Computed values

Compound & Symmetry & System & Method & Remark & Result & expt. \\
\hline
barium zinc niobate (Ba3ZnNb2O9) & P-3m1 & - & DFT (r2SCAN) & - & gravimetric heat capacity at constant volume (298 K) 0.381 J/(g K) & - \\
BaNiMo2O8 & R-3 & at 600 K & r2SCAN+U & - & lattice thermal conductivity (κl) along [100] 1.2 W m-1 K-1; κL along b 1.2 W m-1 K-1; lattice thermal conductivity along the c axis 0.85 W m-1 K-1 & - \\
Ag1 In4 Sb1 Se8 & R3m & T = 300 K & r2SCAN+rVV10 & - & cubic anharmonic force as a percentage of the harmonic force at classical thermal displacements 22; four-phonon share of heat-carrying phonon scattering in per cent 13; tunnelling contribution as a percentage of thermal conductivity 20 & - \\
Bi1 O3 Y1 & R3c & CB electrons & r2SCAN + SOC & - & thermopower S with 1e+18 carriers/cm³ at 300 K -574 μV/K; thermopower S with 1e+19 carriers/cm³ at 300 K -377 μV/K; thermopower S with 1e+20 carriers/cm³ at 300 K -189 μV/K; thermopower S with 1e+21 carriers/cm³ at 300 K -56 μV/K & - \\
Cl1 Cu1 H3 O3 Zn1 & P2_1/m & - & r2SCAN+rVV10 & - & phonon free energy Fph(50 K) 141 meV/atom; phonon free energy Fph(100 K) 139 meV/atom; phonon free energy Fph(200 K) 130 meV/atom; phonon free energy Fph(298 K) 115 meV/atom; phonon free energy Fph(600 K) 38 meV/atom; phonon free energy Fph(1000 K) -111 meV/atom & - \\
O7 Sr1 V2 Zn1 & P2_1/c & T = 300 K & DFT (r2SCAN) & - & lattice thermal conductivity (κl) along [100] 1.8 W m-1 K-1; κL along b 2.5 W m-1 K-1; lattice thermal conductivity along the c axis 1.8 W m-1 K-1 & - \\
Ba2GeO4 & Pnma & at 600 K & DFT (r2SCAN) & - & phonon frequency below which 50% of the heat is carried 36 cm⁻¹; phonon frequency below which 90% of the heat is carried 174 cm⁻¹ & - \\
Co3 Ge1 U2 & P6_3/mmc & - & DFT (r2SCAN) & - & one-dimensional rms displacement of U atoms at 0 K 0.029 Å; one-dimensional rms displacement of Co atoms at 0 K 0.041 Å; one-dimensional rms displacement of Ge atoms at 0 K 0.036 Å & - \\
Ba1 In2 Te4 & P4/nbm & T = 600 K & r2SCAN+rVV10 & - & a-axis lattice thermal conductivity of a single 100 nm grain 0.52 W m-1 K-1; intragrain lattice thermal conductivity along b for a grain size of 100 nm 0.52 W m-1 K-1; c-axis lattice thermal conductivity of a single 100 nm grain 0.85 W m-1 K-1 & - \\
Au2 Ba1 Ge1 S1 Se3 & P1 & - & r2SCAN+rVV10 & without LO-TO splitting & ω_max(Γ) 357 cm⁻¹ & - \\
ZnGa2Te2Se2 & P1 & - & r2SCAN and r2SCAN+rVV10 & - & largest linear electro-optic coefficient 6.25 pm/V; maximum n³r 150 pm/V; highest n³r normalized by the relative permittivity in the field direction 13.6 pm/V & - \\
As1 Rh1 Ti1 & Pnma & - & DFT (r2SCAN) & - & volume 15 Å³ per atom & volume = 14.88 Å³/atom (diffraction) \\